{"compound": "VNbTaN3", "space_group": "P-6m2", "system": "P-6m2 order with 14% unlike pairs", "method": "PET-MAD-S 1.6 (machine-learned potential)", "bulk modulus B [GPa]": 289}
{"compound": "AlCuPt", "space_group": "P3m1", "method": "PET-OMat-S (machine-learned potential)", "bulk modulus B [GPa]": 144}
{"compound": "CsCl-type LaIn", "space_group": "Pm-3m", "method": "PET-OMat-S (machine-learned potential)", "bulk modulus B [GPa]": 47}
{"compound": "ordered Mg0.75Zn0.25Se", "space_group": "P3m1", "method": "PET-OMAD-S (machine-learned potential)", "bulk modulus B [GPa]": 49}
{"compound": "Au5Pd3", "space_group": "P4mm", "method": "PET-OMat-S (machine-learned potential)", "bulk modulus B [GPa]": 149}
{"compound": "WCrAlC", "space_group": "P63mc", "method": "MACE-MPA-0 (machine-learned potential)", "bulk modulus B [GPa]": 210}
{"compound": "WCrO6", "space_group": "P4/mmm", "method": "DFT (PBE)", "bulk modulus B [GPa]": 209}
{"compound": "rocksalt MgS", "space_group": "Fm-3m", "method": "r2SCAN meta-GGA", "bulk modulus B [GPa]": 81, "lab value": "bulk modulus = 78.9 GPa"}
{"compound": "pyrite-type TiO2", "method": "rigid-ion Morse (force field)", "bulk modulus B [GPa]": 239, "lab value": "TiO2 (phase not stated): bulk modulus = 214 GPa"}
{"compound": "SnC7", "space_group": "P-43m", "method": "DFT (PBE)", "bulk modulus B [GPa]": 265}
{"compound": "BaSc2Si2O8", "space_group": "P-3c1", "method": "MACE-MPA-0 (machine-learned potential)", "bulk modulus B [GPa]": 66}
{"compound": "c-BAs", "method": "rev-vdW-DF2", "bulk modulus B [GPa]": 130, "lab value": "bulk modulus = 148 GPa (zinc blende)"}